ZnIn2Se4 (I-4); HSE06; calculated energy gap: 1.96 eV [expt.: band gap 1.82 eV]
monoclinic LaO6SrTaV (Pc); r2SCAN; calculated energy gap: 0.94 eV
CaCO3 (R32); HSE06; calculated energy gap: 7.04 eV
orthorhombic F8ScThTl (Amm2); HSE06; calculated energy gap: 5.05 eV